According to HSE06, Co incorporated on the Cr sublattice in a sheet of CrPS3Te (substitution level 1/6) has an ionization potential of 6.6 eV.
At the PBEsol level, Cu incorporated on the Mn sublattice in Mn2Ga5 in P4/mbm (substitution level 1/12) shows a substitution energy of 0.7 eV.
According to HSE06, the (101) surface of L10 VIr in P4/mmm (8.7 Å film) has a density of states within about 0.2 eV of the Fermi level of 0.511 states/eV per atom.
According to MACE-MPA-0 (machine-learned potential), Y5ScAs3Te3 in Cm has a volume of 26 Å³ per atom.
According to HSE06, Sn2TiTe2Se4 in C2/m has a density of states within about 0.4 eV of the Fermi level of 0.358 states/eV per atom.
According to r2SCAN, the HfNbPd(100) surface in P4/nmm (6.8 Å thin film) has a mean distance to the nearest neighbour of 2.661 Å, a distance between the film's outermost nuclei of 4.984 Å and a shortest distance between two atoms of 2.605 Å.
According to r2SCAN, the MgB(11-20) surface in R-3m (4.7 Å thin film) has a surface energy of 1.7 J/m².
According to HSE06, WTi3Mo2C6 in C2/m has a theoretical band gap of 0.0 eV.
At the PBEsol level, Sc3IrGa2Al3 in P-62m shows a lowest optical phonon at the zone centre (negative if imaginary) of 122.1 cm⁻¹.
At the MACE-MPA-0 (machine-learned potential) level, Zr12ON3 in P312 shows a bulk modulus of 127 GPa.
According to Stillinger-Weber (force field), Cd4ZnSSe4 in R3m has an elastic constant C44 of 27.95 GPa, a Poisson's ratio (Hill average) of 0.265, a longitudinal speed of sound in a polycrystal of 4.274 km/s, a transverse speed of sound in a polycrystal of 2.417 km/s and an elastic Debye temperature of 270.1 K.
According to HSE06, a neutral As vacancy (next to 2 Al and 2 In) in InGa2AlAs4 in Pmm2 (32-atom cell) (remark: doubtful) has a net spin moment of the cell of 0.500 μB and a largest spin moment on one atom of 0.066 μB.
At the GAM level, Ba substituting for Y in delafossite YCuO2 in R-3m (1 in 7) shows a net spin moment of the cell of 1 μB and a largest spin moment on one atom of 0.096 μB.
At the HSE06 level, Ti incorporated on the La sublattice in LaCN2F in Cmcm (substitution level 1/6) shows a theoretical widest gap near the Fermi level of 3.113 eV, a theoretical gap between filled and empty levels of 3.113 eV, a net spin moment of the cell of 1 μB and a largest spin moment on one atom of 0.834 μB.
At the r²SCAN+SOC level, the (11-20) surface of RaWF6 in R-3m (7.6 Å film) (remark: doubtful: the gap is so narrow that the bands may be crossed or inverted) shows a theoretical band gap of 0.1 eV.
According to r2SCAN, CsRbPuO2Br4 in Cm (remark: doubtful: it includes the strain energy of another functional's geometry) has an energy of formation of -2.2 eV per atom.
According to r2SCAN, a neutral As vacancy (site 3 of 5) in In2Ga4PAs5 in Cm (36-atom supercell) has a mean outward shift of the defect site's first shell of neighbours of -0.128 Å and a largest shift of a host atom of 0.508 Å.
According to HSE06, Sb incorporated on the S sublattice in K2WO3S in P-1 (substitution level 1/4) has a lattice constant a of 13.11 Å, a lattice constant b of 6.282 Å, a lattice constant c of 8.073 Å, a mean distance from the doped site to its nearest neighbour of 2.650 Å and a change in volume per atom of 4.697 %.
According to HSE06, Sn substituting for Sb in Ga4P3Sb in P1 (1 in 4) has a substitution energy of 1.1 eV.
At the PET-OMat-S (machine-learned potential) level, Cs4Co2SeS3F2 in Cm shows a volume of 23 Å³ per atom.
At the DSH level, Sr2OBr2 in Ibam shows a theoretical widest gap near the Fermi level of 6.461 eV and a theoretical gap between filled and empty levels of 6.461 eV.
According to PET-OMAD-S (machine-learned potential), Rb2PdBr4Cl2 in I4/mmm has a lowest optical phonon at the zone centre (negative if imaginary) of 22.10 cm⁻¹.
At the HSE06+D3(BJ) level, a sheet of Ta2WMo2S10 in Cm (1 layer) shows a density of states within about 0.2 eV of the Fermi level of 0.231 states/eV per atom.
At the PBEsol level, a neutral In interstitial in CsYIn2Br6 in R3 (30-atom cell) shows a net spin moment of the cell of 1 μB and a largest spin moment on one atom of 0.175 μB.
At the mBEEF level, a neutral Fe vacancy in FeGaAl in I4mm (pure-element reservoirs, 27-atom supercell) (remark: doubtful: it includes the strain energy of another functional's geometry) shows a defect formation energy of 1.6 eV.
Experiment gives CdTe (F-43m) a volume of 34.01 Å³/atom (diffraction). At the MS-PBEl level, CdTe in P4_2/mnm shows a volume of 37 Å³ per atom.
In experiments on Cd4SiSe6 (Cc), the band gap is 1.74 eV (single crystal, direct, photocurrent quantum yield spectra). At the r2SCAN level, Cd4SiSe6 in Cc shows a theoretical widest gap near the Fermi level of 1.325 eV and a theoretical gap between filled and empty levels of 1.325 eV.
According to optPBE-vdW, O substituting for P (site 1 of 2) in La4P3F in Cmmm (1 in 12) has a density of states within about 0.4 eV of the Fermi level of 0.472 states/eV per atom.
According to HSE12s, the (10-10) surface of Cd3S2Se in P63mc (10.9 Å film) has an ionization potential of 6.4 eV.
At the MACE-MPA-0 (machine-learned potential) level, Ca6TaO8 in Fm-3m shows an energy of formation of -3.1 eV per atom.
According to HSE03, the Ag2GaBO4(100) surface in I-4 (12.1 Å thin film) has an ionization potential of 5.9 eV.
According to r2SCAN, Sb incorporated on the Sn sublattice in ordered Si0.5Ge0.4Sn0.1 in C2 (dopant: Sb, 25%) (remark: doubtful: the k-mesh, or the interpolation on it, may be too coarse) has a lattice constant a of 12.55 Å, a lattice constant b of 5.632 Å and a lattice constant c of 8.922 Å.